DFT-LDA gives Ge7Sb [R3m] a highest zone-centre vibration of the computed cell of 174.2 cm⁻¹.
GGA-PBEsol predicts that Mn5ZnGa4 intermetallic [P4/mmm] has a volume of 12.7 Å³/atom.
DFT-LDA predicts that the (100) surface plane of AgCuZn2 intermetallic [I-4m2] (d_slab = 9.3 Å) has a work function of 4.60 eV.
r2SCAN meta-GGA predicts that YPdBC [P4/nmm] has a formation energy of -0.67 eV/atom.
v2-sregTM predicts that a freestanding sheet of vanadium cadmium iodide (VCdI4) [C2/m] (1 layer thick) has a largest spin moment on one atom of 2.593 μB.
GGA-PBEsol gives a neutral P antisite on the Si site (site 1 of 2) in PdSi3P4 [I-42m] (32-atom cell, μi = μi(pure element)) a formation energy of 1.27 eV.
optB88-vdW predicts that HgAsP (11-20) [R3m] (d_slab = 7.0 Å) (remark: doubtful: it includes the strain energy of another functional's geometry) has a surface energy of 0.68 J/m2.
HSE06+D3(BJ) gives a freestanding sheet of BiSbSeTe2 [R-3m] (1 layer thick) a computed band gap of 1.16 eV.
DFT-LDA predicts that a sheet of Pb2SBr2 [Cmcm] (1 layer) has a computed band gap of 1.96 eV.
BEEF-vdW predicts that the (010) surface plane of lanthanum gold silicide (La3Au2Si4) [C2/m] (d_slab = 4.2 Å) has a density of states within about 0.2 eV of the Fermi level of 0.512 states/eV per atom.
HSE06 hybrid DFT gives C substituting for O (site 1 of 4) in Mg2SiO4 [Cmc21] (1 in 24) a lattice constant a of 2.773 Å, a lattice constant b of 9.438 Å, a lattice constant c of 9.399 Å, a mean distance from the doped site to its 4 nearest neighbours of 2.023 Å and a change in volume per atom of 1.650 %.
r2SCAN+rVV10 predicts that Ag3Sn intermetallic [P63/mmc] has a formation energy of 0.01 eV/atom. As measured, Ag3Sn (Pmmn) has a formation enthalpy of -18.8 kJ/mol (extrapolated from measurements at 327 to 427 K, at 298 K, by electromotive force measurements).